First-principles data

Task: estimate the LDA result for the (11-20) ScGaN2 surface (P3m1, No. 156) (6.7 Å film).
Answer: CBM depth below vacuum 2.56 eV

Task: estimate the LDA result for the (11-20) surface of Si2CGe (P3m1) (6.8 Å film).
Answer: CBM depth below vacuum 4.56 eV

Task: estimate the rev-vdW-DF2 result for a 2D form of Mg2H2O3 (P-3m1, No. 164) (1 layer).
Answer: CBM depth below vacuum 1.57 eV

Task: estimate the r²SCAN result for the (001) HfTiO4 surface (C2/m, No. 12) (7.2 Å film).
Answer: CBM depth below vacuum 3.14 eV

Task: estimate the LDA result for a 2D form of orthorhombic SnSe (Pnma, No. 62) (2 layers).
Answer: CBM depth below vacuum 3.94 eV
Measurements on SnSe (orthorhombic (GeS-type, Pnma)) find an electron affinity of 4.03 eV ((100) face, photoemission plus optical absorption).

Task: estimate the LDA result for the (100) GaAl2P2N surface (Imm2, No. 44) (3.6 Å film).
Answer: CBM depth below vacuum 4.39 eV

Q: What does revTPSS give for the (010) In2GaPAs2 surface (Cm, No. 8) (8.3 Å film)?
A: The CBM depth below vacuum is 3.81 eV.

Task: estimate the HSE03 result for the (11-20) In2CS surface (P3m1, No. 156) (5.7 Å film).
Answer: CBM depth below vacuum 4.28 eV

Q: What does GGA-PBEsol give for Cu_Pb in a sheet of PbSn3O4 (1 in 4) (remark: doubtful)?
A: The CBM depth below vacuum is 3.79 eV.

Task: estimate the GGA-PBE result for a sheet of BiSbSTe2 (remark: doubtful).
Answer: CBM depth below vacuum 3.09 eV

Task: estimate the HSE06@PBE result for the (100) GeSi5 surface (Imm2, No. 44) (5.8 Å film, hydrogen-capped).
Answer: CBM depth below vacuum 3.03 eV

Task: estimate the HSE06@PBE result for the (100) Ga2SeS surface (Pmn21, No. 31) (7.5 Å film).
Answer: CBM depth below vacuum 4.18 eV

Task: estimate the GGA-PBEsol result for the (11-20) Sn3CGe2 surface (P3m1, No. 156) (4.1 Å film).
Answer: CBM depth below vacuum 4.13 eV

Task: estimate the GGA-PBE result for the (11-20) InAlN2 surface (P3m1, No. 156) (8.3 Å film).
Answer: CBM depth below vacuum 4.06 eV

Task: estimate the GGA-PBEsol result for the (11-20) surface of SnGeSeTe (R3m) (8.5 Å film).
Answer: CBM depth below vacuum 4.11 eV

Task: estimate the HSE06@PBE result for a 2D form of epsilon-InSe (3 layers).
Answer: CBM depth below vacuum 4.44 eV
Experiment gives InSe (layered, R3m) an electron affinity of 4.45 eV (few layers).

Q: What does r²SCAN+D4 give for the (010) In4AlP3Sb2 surface (R3m, No. 160) (6.4 Å film)?
A: The CBM depth below vacuum is 4.59 eV.

Task: estimate the GGA-PBEsol result for the (010) surface of SnSi2Ge3 (Imm2) (6.1 Å film, hydrogen-capped).
Answer: CBM depth below vacuum 3.36 eV

Task: estimate the GGA-PBE result for the (100) surface of PbCaH4 (Pmn21) (5.4 Å film).
Answer: CBM depth below vacuum 2.51 eV

Task: estimate the GGA-PBE result for the (010) Pt2GeCO2 surface (Pc, No. 7) (10.8 Å film).
Answer: CBM depth below vacuum 5.64 eV

Q: What does PBE+D3(BJ) give for a sheet of W2Se3S (Cm) (1 layer)?
A: The CBM depth below vacuum is 3.51 eV.

Task: estimate the vdW-DF2 result for the (110) Cs2SiF6 surface (Fm-3m, No. 225) (9.4 Å film).
Answer: CBM depth below vacuum 1.56 eV

Q: What does GGA-PBE give for the (001) SrI2 surface (Pnma, No. 62) (4.3 Å film)?
A: The CBM depth below vacuum is 2.86 eV.

Task: estimate the PBE+D3(BJ) result for a 2D form of Bi2Sb4Se3Te6.
Answer: CBM depth below vacuum 4.46 eV